Computed values

* Cs₂Te₃ (cesium telluride) (space group Cmc2₁): HSE06 with spin-orbit coupling calculated E_gap 1.1 eV
* PdZrCl6 (space group C2/c): DFT-HSE06 calculated E_gap 3.2 eV
* Cs2LiAlCl6 (space group Fm-3m): DFT-PBEsol calculated E_gap 3.9 eV
* Sr₅Hg₇Ti₁₂O₃₆ (strontium mercury titanium oxide) (space group Imm2): DFT-HSE06 calculated E_gap 3.4 eV
* BrDyO (space group P4/nmm): DFT-HSE06 (remark: 4f levels left out) calculated E_gap 5.6 eV; vs measured: optical gap 5.41 eV (tetragonal layered, DyOCl-type, powder, diffuse reflectance spectroscopy)
* F₂HLi₃Pd (space group R3m): DFT-r2SCAN calculated E_gap 0.0 eV
* MgInGaTe₄ (magnesium indium gallium telluride) (space group I4̄): DFT-HSE06 calculated E_gap 1.5 eV
* As₂BTl (space group I4̄2d): DFT-HSE06 calculated E_gap 0.6 eV
* KScTe₂ (potassium scandium telluride) (space group R3̄m): DFT-PBEsol calculated E_gap 0.7 eV
* AgBiCdSe₃ (silver bismuth cadmium selenide) (space group C2/m): DFT-HSE06 calculated E_gap 0.8 eV
* Rb₇Au₃W₂O₈ (rubidium gold tungsten oxide) (space group P4̄2m): DFT-HSE06 calculated E_gap 0.2 eV
* K2NaInP2 (space group Ibam): DD-RSH-CAM with spin-orbit coupling calculated E_gap 2.3 eV
* intermetallic Mg₂CdIn (space group I4/mmm): DFT-r2SCAN calculated E_gap 0.0 eV
* BaCaSi (barium calcium silicide) (space group P4/nmm): DFT-HSE06 calculated E_gap 0.5 eV
* LiLuMgN2 (space group P3m1): DD-r2SCANH with spin-orbit coupling calculated E_gap 2.9 eV
* HNa₃Te (space group P6₃/mmc): DFT-HSE06 calculated E_gap 3.4 eV
* potassium dititanate (space group C2/m): DFT-r2SCAN calculated E_gap 3.8 eV
* CuHg₂Cl₂ (copper mercury chloride) (space group P4̄m2): optB86b-vdW calculated E_gap 0.0 eV
* Bi₂Cd₂I₄S₃ (space group P3̄m1): DFT-HSE06 calculated E_gap 1.2 eV
* potassium metasilicate (space group Cmcm): r2SCAN+rVV10 calculated E_gap 4.5 eV
* BaY₂Se₄ (barium yttrium selenide) (space group Pnma): DFT-HSE06 calculated E_gap 2.2 eV
* C₃OTh₃Y (space group Pm3̄m): DFT-r2SCAN calculated E_gap 0.0 eV
* Cs₂CdTiSe₄ (cesium cadmium titanium selenide) (space group Fddd): an optimally tuned hybrid with spin-orbit coupling calculated E_gap 4.1 eV
* K₅V₃F₂₀ (potassium vanadium fluoride) (space group P1̄): DFT-HSE06 calculated E_gap 3.5 eV
* BrIIn₂ (space group Pmmn): DFT-HSE06 calculated E_gap 1.3 eV
* rock-salt lead telluride (space group Fm3̄m): r2SCAN+rVV10 calculated E_gap 1.0 eV; vs measured: band gap 0.29 eV (bulk)
* zinc germanium arsenide (space group P4̄m2): DFT-HSE06 calculated E_gap 0.2 eV; vs measured: ZnGeAs2 (I-42d): band gap 1.15 eV
* RbS₃ (rubidium sulfide) (space group C2): DD-r2SCANH with spin-orbit coupling calculated E_gap 3.3 eV
* PbFCl-type calcium hydride chloride (space group P4/nmm): rev-vdW-DF2 calculated E_gap 3.8 eV
* CuInSnSe₄ (copper indium tin selenide) (space group I4̄): DFT-HSE06 calculated E_gap 1.3 eV; vs measured: CuInSnSe4 (tetragonal): band gap 0.71 eV
* RaIF (space group P4/nmm): DFT-HSE06 calculated E_gap 5.2 eV
* Nb₈S (niobium sulfide) (space group Amm2): DFT-r2SCAN calculated E_gap 0.0 eV